Simulation summary

formula; space group; case; measured; theory; remark; result
PtCuAl4; #123; -; -; vdW-DF-cx; doubtful: it includes the strain energy of another functional's geometry; formation energy -0.26 eV/atom
A15 V3Ge; -; -; volume = 13.55 Å³/atom (diffraction); PET-OMAD-S (machine-learned potential); -; volume 13.0 Å³/atom
InGaPSb; P3m1; +4.5% shear strain between [1-100] and [11-20]; -; PET-OMAD-S (machine-learned potential); -; "energy relative to the unstrained cell 2.501 meV/atom; shear stress 0.683 GPa"
Ti3CoPd2Ge3; Amm2; +0.5% uniaxial strain along [100]; -; DFT (PBE); -; volume 15.2 Å³/atom